| crystal | symmetry | system | functional | remark | result | experimental value |
|---|---|---|---|---|---|---|
| rhombohedral ZnGa2S4 (zinc thiogallate) | R-3m | 2D form, layer count 2 | HSEsol | - | calculated band gap 2.12 eV | - |
| rhombohedral Li2 Nb1 O6 Ta1 | R-3 | - | GGA-PBEsol | - | direction-averaged optical dielectric constant 5.906; n_avg (long-wavelength limit, mean over directions) 2.430; signed birefringence (n_ε − n_ω) 0.110 | - |
| monoclinic Ni1 Pt1 | C2/m | - | r²SCAN | - | DOS within ~0.2 eV of E_F 1.036 states/eV per atom; spin polarisation in the vicinity of the Fermi level -69.86 %; max. atomic spin moment m_s 0.981 Bohr magnetons | Ni0.5Pt0.5 (alloy, Fm-3m): ordered moment = 0.28 μB (for Ni, magnetic diffuse neutron scattering) |
| Mo | - | (110) film, about 9 Å thick, with W for the outermost Mo | LDA | - | DOS within ~0.2 eV of E_F 0.732 states/eV per atom | - |
| ScAg | - | (110) film, about 7 Å thick | GGA-PBEsol | - | lattice parameter a 3.381 Å; b-axis lattice constant 4.781 Å; mean nearest-neighbour distance 2.863 Å; thickness between the outermost atoms 4.777 Å | - |
| rhombohedral Ge2 Si1 Sn1 | R3m | (11-20) facet, slab thickness 8.4 Å, H-passivated | optB86b-vdW | - | electron affinity (EA) 3.81 eV | - |
| BeZnSe2 | I-42d | (110) surface, 3.9 Å film | GGA-PBE | - | electron affinity (EA) 3.05 eV | - |
| monoclinic Na1 Ni1 Se2 | C2/c | - | GGA-PBEsol | - | lattice parameter a 6.872 Å; b-axis lattice constant 9.867 Å; c-axis length 5.289 Å; crystallographic density D_x 4.815 g/cc; mean nearest-neighbour distance 2.476 Å; β (conventional cell) 112.8 degrees | - |
| Bi3 Sb1 Se2 Te4 | - | 2D form | GGA-PBE | doubtful | electron affinity (EA) 4.39 eV | - |
| monoclinic Ge1 Mg2 P6 Si2 Zn1 | Cm | - | SevenNet-l3i5 (machine-learned potential) | - | incompressibility 57 GPa | - |
| trigonal Br1 Cl5 Cu6 | P31m | - | PET-OMAD-S (machine-learned potential) | - | incompressibility 59 GPa | - |
| Bi1 Sb3 Se2 Te4 | - | neutral selenium vacancy defect (next to 1 Bi and 5 Sb) in a sheet, supercell of 20 atoms | GGA-PBE | - | electron affinity (EA) 4.13 eV | - |